NbNi4Sn (F-43m) was studied in rev-vdW-DF2, where its total magnetic moment per atom equals 0.1 Bohr magnetons per atom.

Within PBE+D3(BJ), ReSTe (P-6m2) (pressure: 4 GPa) is found to have a density of states N(E) averaged over approximately EF ± 0.2 eV of 0.726 states/eV per atom and a spin polarization near the Fermi level of 15.05 %.

Ba2ZrPbO6 (I4/m) (biaxial ε∥ = +0.8%, (001) plane) was studied in DFT-r2SCAN (remark: doubtful), where its harmonic average of the effective mass of holes over crystal directions equals 1.835 mₑ.

Within DFT-PBE, CoNiAl4 (R-3m) is found to have a ΔHf of -0.4 eV per atom.

CaSc2Ge2 (P4mm) was studied in DFT-r2SCAN (remark: doubtful), where its effective mass of electrons equals 2.32 mₑ.

Within DFT-PBE, Cr8GeSi13 (Cm) is found to have a total magnetic moment per atom of 0.1 Bohr magnetons per atom.

Within SevenNet-0 (machine-learned potential), Mn6PbGaC2 (P4/mmm) is found to have a frequency of the lowest Γ-point optical mode (negative values denote imaginary frequencies) of -38.59 cm⁻¹.

Ag2CdPb (Pmm2) was studied in SevenNet-l3i5 (machine-learned potential), where its cell volume per atom equals 23 Å³ per atom.

Pb4As2S5Te2 (R-3m) was studied in r²SCAN+rVV10, where its cell volume per atom equals 26 Å³ per atom.

Within DFT-PBE, delafossite silver aluminate (R-3m) is found to have a C33 of 442.1 GPa, a C44 of 20.51 GPa and a ν_VRH of 0.325.

anatase titanium dioxide (biaxial ε∥ = +0.8%, (100) plane) was studied in GFN1-xTB (tight binding), where its cell volume per atom equals 10 Å³ per atom. Experimentally, unstrained TiO2 (I41/amd) has a volume of 11.36 Å³/atom (diffraction).

A two-dimensional structure of molybdenum ditelluride was studied in revPBE, where its calculated bandgap equals 1.0 eV.

Within DFT-r2SCAN, KSnAs (P63mc) is found to have a Voigt–Reuss–Hill shear modulus of 18.75 GPa, a Hill-averaged Young's modulus of 46.25 GPa, a C11 of 61.39 GPa, a C12 of 18.22 GPa and a C13 of 15.77 GPa.

wurtzite GaAs (P63mc) (+3% biaxial strain in the (0001) plane, other dimensions held) was studied in PBEsol+D3, where its elastic strain energy equals 21.68 meV/atom and its mean in-plane stress (negative in compression) equals 4.792 GPa.

PtSn3P2 (P1) was studied in LAK, where its density of states N(E) averaged over approximately EF ± 0.4 eV equals 0.093 states/eV per atom.

Within DFT-PBEsol, rock-salt PbSe (Fm-3m) is found to have a calculated smallest valence-to-conduction band gap at the same k-point of 0.165 eV. In the lab, it shows a smallest direct gap of 0.29 eV (rocksalt, 300 K).

β-MoGe2 (I4/mmm) was studied in DFT-PBE, where its density of states N(E) averaged over approximately EF ± 0.2 eV equals 0.252 states/eV per atom and its average vF equals 3.858 10⁵ m/s.

MgZn3O4 (Amm2) (uniaxial strain ∥ [010]: -2.4%) was studied in DFT-PBEsol (remark: doubtful), where its static dielectric constant ε0 equals 9.

CsHgBr3 (Pm-3m) (uniaxial strain ∥ [111]: -2%) was studied in DFT-PBEsol, where its cell volume per atom equals 34 Å³ per atom. Measurements on unstrained CsHgBr3 (Pm-3m) find a volume of 38.42 Å³/atom (diffraction).

Ir3AuAlB7 (Pm) was studied in PET-OMat-S (machine-learned potential), where its cell volume per atom equals 11 Å³ per atom.

Within GFN1-xTB (tight binding), Al5NP3As (Imm2) is found to have a Debye temperature from elastic wave velocities of 441.7 K.

Within DFT-PBE, Ti8BiO7 (Cmmm) (biaxial ε∥ = +2.4%, (001) plane) is found to have a cell volume per atom of 13 Å³ per atom.

YCrO3 (Pnma) (-1.5% biaxial strain in the (001) plane) was studied in DFT-PBEsol (remark: not the ground state), where its longest O bond length in the first coordination shell equals 2.264 Å and its out-of-plane strain ε⊥ for the (001) orientation equals 1.516 %.

zinc-blende manganese telluride (pressure: 3 GPa) was studied in DFT-HSE06, where its maximum local spin moment equals 4.527 Bohr magnetons. Measurements on MnTe (NiAs type, P63/mmc) at ambient pressure find an ordered moment of 5 μB (for Mn).